Calculated properties

DFT (r2SCAN) run on SrCdCu4O6 (Pmm2) finished: bulk modulus K = 87 GPa
DFT (PBEsol) run on wurtzite-kesterite Ag2S4SiZn, +3% biaxial strain in (010), no Poisson relaxation (remark: without LO-TO splitting) finished: highest-frequency Γ mode without LO–TO splitting = 480 cm⁻¹
vdW-DF-cx run on tetragonal CdFe2Ti8Zn (#139), uniaxial strain ε = +1.5% along [001] finished: mean density of states in a window of roughly ±0.4 eV centred on EF = 0.840 states/eV per atom
hybrid DFT (HSE06) run on monoclinic MgSSe4TeZn5 (#8) finished: calculated Eg = 1.88 eV
optB88-vdW run on orthorhombic AuBTi (#63) finished: mean density of states in a window of roughly ±0.2 eV centred on EF = 0.384 states/eV per atom
PET-OMAD-S (machine-learned potential) run on trigonal S3TeZn4 (#156) finished: lowest Γ-point phonon frequency excluding acoustic modes (imaginary reported as negative) = 40.27 cm⁻¹, isotropic average of the lattice thermal conductivity tensor at 300 K = 9.289 W m-1 K-1, lattice thermal conductivity perpendicular to the c axis at 300 K = 10.55 W m-1 K-1, c-axis component of the lattice thermal conductivity tensor at 300 K = 6.771 W m-1 K-1, Tr(κL)/3 at 300 K with zero isotopic mass variance = 9.691 W m-1 K-1
rSCAN run on cubic lead diselenide (#227) finished: mean density of states in a window of roughly ±0.4 eV centred on EF = 0.681 states/eV per atom
DFT (PBEsol) run on hexagonal magnesium boronitride (#194), -1.5% biaxial strain parallel to (0001) finished: V/N = 12.1 Å³/atom; vs measured: unstrained Mg3BN3 (P63/mmc): volume = 12.46 Å³/atom (diffraction)